Calculated properties

Crystal; Space group; System; Method; Remark; V/N [Å3/atom]; experimental value
V2MoSi; Ama2; -; PET-MAD-S 1.6 (machine-learned potential); -; 13.4; -
InS; Pnnm; -1.6% equibiaxial strain in (001); GGA-PBEsol; doubtful: it relaxed to a cell whose proportions differ from the given one's by over 8%; 22.5; unstrained InS (Pnnm): volume = 23.29 Å³/atom (diffraction)
W3In; Pm-3n; -; HSE12s; -; 16.5; -
RbGeO6I; P312; -; WC; -; 16.3; -
MgYCu4; F-43m; -; r2SCAN+SOC; -; 15.3; -
Sr2CuO2Br; R-3m; -; r²SCAN; -; 22.4; volume = 22.21 Å³/atom (diffraction)
Mo2Al3; P4/m; -; HSE; -; 15.0; -
Sn4SSe2Te; Cmmm; -; GGA-PBEsol; -; 26.7; -
RuNiZn2; P4/mmm; -; MS-PBEl; -; 12.5; -
In3AlAs3Sb; Pmm2; -; LDA; -; 27.5; -
SnSi5; P3m1; +1.5% equibiaxial strain in (0001); SCAN; -; 22.7; -
LiYTe2; P4/mmm; -; GGA-PBEsol; -; 27.5; -
RbK3Na2As2; P3m1; -; PET-OMat-S (machine-learned potential); -; 34.7; -
In2Ga2AlAs5; R3m; -; LDA; -; 24.4; -
MgZnO2; P4/nmm; at 4.5 GPa; r²SCAN; -; 9.3; -
ordered SnSe1.25S0.75; Cm; -; HSE; -; 25.8; -
hexagonal delafossite ScCuO2; -; -; r²SCAN; -; 12.8; volume = 12.77 Å³/atom (50 K, diffraction)
AgCOBr; Pmn2_1; -; rVV10; -; 22.4; -
Rb2ZnGeSe4; I-42m; -2% biaxial strain in the (100) plane; r²SCAN; -; 27.7; -
Ca3Al2As4; C2/c; -; LDA; -; 23.0; -
L21 TiCo2Al; -; -; r²SCAN; -; 12.2; -
RuIrGeSi; P4mm; -; GGA-PBEsol; -; 13.4; -
MgLaPtGe2; I-4m2; -; LDA+U; -; 19.1; -
Hf3S3Se2Te; P3m1; +2.25% equibiaxial strain in (0001); r2SCAN+D3(BJ); -; 25.5; -
1T-TaSe2; P-3m1; -1% uniaxial strain along [1-100]; r2SCAN+rVV10; -; 22.0; unstrained TaSe2 (P63/mmc): volume = 21.58 Å³/atom (diffraction)
Al4Pb; I4/m; -; GGA-PBEsol; -; 19.7; -
ordered GaP0.4As0.6; Imm2; -; OFR2; -; 21.4; -
TiRuAl4; Cmmm; -; r²SCAN; -; 18.3; -
SrAgCuZn; R3m; -; HSE; -; 23.4; -
CsAuF6; R-3; -1% biaxial strain in the (10-10) plane; r²SCAN; -; 17.6; -
MgGe2I6; C2/m; -; rVV10; -; 36.1; -
Ge3Si; P-4m2; at 2 GPa; Tersoff (force field); -; 21.4; -